First-principles data

MgGeF6 in P-31c | r2SCAN | volume 11.2 Å³ per atom
Al4InP2As3 in Imm2 | PBEsol | hole mass (harmonic mean over directions) 0.370 m_e
Fe15Pt in Pm-3m, +0.5% [001] uniaxial strain | MEAM (force field) | volume 12.0 Å³ per atom
WLa2O6 in C2/m | PET-OMat-S (machine-learned potential) | volume 15.0 Å³ per atom [experiment: WLa2O6 (Pmn21): volume = 15.04 Å³/atom (298 K, diffraction)]
GaNi2Ti in P4/mmm, biaxial ε∥ = -1.6%, (001) plane | HSE06 | computed band gap 0.00 eV
Al5Pt2Ir3 in P4/mmm, biaxial ε∥ = -2%, (001) plane | HSE06 | density of states within about 0.2 eV of the Fermi level 0.180 states/eV per atom
Cd3GeS3Te in Amm2, biaxial ε∥ = -4.5%, (001) plane | DD-r²SCANH | computed smallest direct gap 2.194 eV
ZrTi2Se2Te4 in P3m1, (0001) biaxial strain, ε∥ = +1.6%, ε⊥ = 0 | r²SCAN+SOC | density of states within about 0.2 eV of the Fermi level 0.537 states/eV per atom
GaNiPt2 in P4/mmm | PBEsol+DMFT | largest lasting moment of a d shell in the paramagnet 0.351 μB | largest instantaneous moment of a d shell 1.043 μB | mass enhancement of the quasiparticles 1.769
TaMnGe in P-62m | mBEEF (remark: doubtful: it includes the strain energy of another functional's geometry) | formation energy -0.24 eV per atom
CuAgAl2Te4 in C2 | PBEsol | computed band gap 1.06 eV
Co4NiV3Si4 in Pm | PET-OMat-S (machine-learned potential) (remark: without LO-TO splitting) | highest zone-center phonon frequency 457 cm⁻¹
Pb2TiTaO6 in P4/mmm | r2SCAN | volume 12.9 Å³ per atom
Ga2NbTiAs2 in P4mm, in the TiNbSi2As2 lattice | HSE06 | density of states within about 0.2 eV of the Fermi level 0.362 states/eV per atom | shear modulus (Hill average) 80.99 GPa | Young's modulus (Hill average) 210.1 GPa | elastic constant C11 272.3 GPa | elastic constant C12 159.7 GPa | elastic constant C13 104.5 GPa
PdSi in C2/m | N12 | density of states within about 0.2 eV of the Fermi level 0.270 states/eV per atom
Al2ZnIr2MnZr2 in Fmm2 | r2SCAN | volume 15.4 Å³ per atom
Ta2NaAgO6 in Amm2 | r²SCAN+rVV10 | volume 12.3 Å³ per atom
layered LiCrO2 in R-3m | r2SCAN (remark: not the ground state) | net magnetic moment 0.75 μB per atom
Fe7Co in I4/mmm | N12 | density of states within about 0.2 eV of the Fermi level 0.890 states/eV per atom | spin polarisation near the Fermi level 27.18 % | largest spin moment on one atom 2.379 μB
Pb2TeSe6 in P-31m | r²SCAN+D3(BJ) | formation energy -0.09 eV per atom
BaSrHgSi in F-43m | BEEF-vdW | lowest optical phonon at the zone centre (negative if imaginary) 64.78 cm⁻¹
Sn2CaKO6 in Cmmm | SevenNet-0 (machine-learned potential) | bulk modulus 125 GPa
SrCa3Ni4 in P3m1 | HISS | density of states within about 0.2 eV of the Fermi level 0.588 states/eV per atom | spin polarisation near the Fermi level -19.43 % | largest spin moment on one atom 0.529 μB
Ag2CsBr3 in Cmcm | PBEsol | mean electron effective mass 0.32 electron masses
SrNiIn in Pnma, on the lattice of SrPtIn | PBEsol | computed band gap 0.00 eV
C6H12Cl2HgN4S3 in P-1 | DD-r²SCANH | computed smallest direct gap 4.775 eV
Cs2SiF6 in Fm-3m, biaxial ε∥ = -2%, (111) plane | BLYP | volume 20.4 Å³ per atom [experiment: unstrained Cs2SiF6 (Fm-3m): volume = 19.52 Å³/atom (diffraction)]
Mg2AuAlTe4 in I-42m, on the lattice of Mg2AgAlTe4 | PBEsol | mean distance to the nearest neighbour 2.687 Å | mean distance from the Au site to its 4 nearest neighbours 2.748 Å
Al3GaN2P2 in P3m1 | r2SCAN | volume 15.3 Å³ per atom
TiHf2SiC4 in P3m1, ordering with P3m1 symmetry, 20% of pairs unlike | DSH | computed band gap 1.48 eV
RhNiF6 in P312 | RPA@r²SCAN | formation energy -1.67 eV per atom
Ni6PdPt2Co3 in Pmm2 | SevenNet-l3i5 (machine-learned potential) | volume 12.2 Å³ per atom